First-principles data

According to DFT-PBE, chromium diantimonide (Pnn2) (-2.4% axial strain in the [010] direction) has a magnetic moment of 0.00 μB/atom. Experiment gives unstrained CrSb2 (I4/mcm) a saturation moment per atom of 0.4 μB (saturation moment). At the DFT-PBE level, tungsten trioxide (P4/nmm) shows an elastic constant C44 of 56.74 GPa. According to SCAN, Ta3NbC4 (C2/c) has a density of states within about 0.4 eV of the Fermi level of 0.320 states/eV per atom. According to SevenNet-l3i5+D3(BJ) (machine-learned potential), Sc3Y2AlN6 (Cm) has a volume of 11.9 Å³/atom. According to DFT-PBE, CaTi4O8 (R-3m) has a volume of 13.3 Å³/atom. At the PBE0@PBE level, β-platinum(II) iodide (+4.5% [100]/[010] shear strain) shows a computed smallest direct gap of 2.347 eV. At the DFT-PBEsol level, HfSiC2 (R3m) shows a lowest optical phonon at the zone centre (negative if imaginary) of 125.3 cm⁻¹. At the DFT-PBEsol level, MgAs2O6 (P42/mnm) (constrained to the MgSb2O6 lattice) shows a mean distance to the nearest neighbour of 1.954 Å and a mean distance from the As site to its 6 nearest neighbours of 1.962 Å.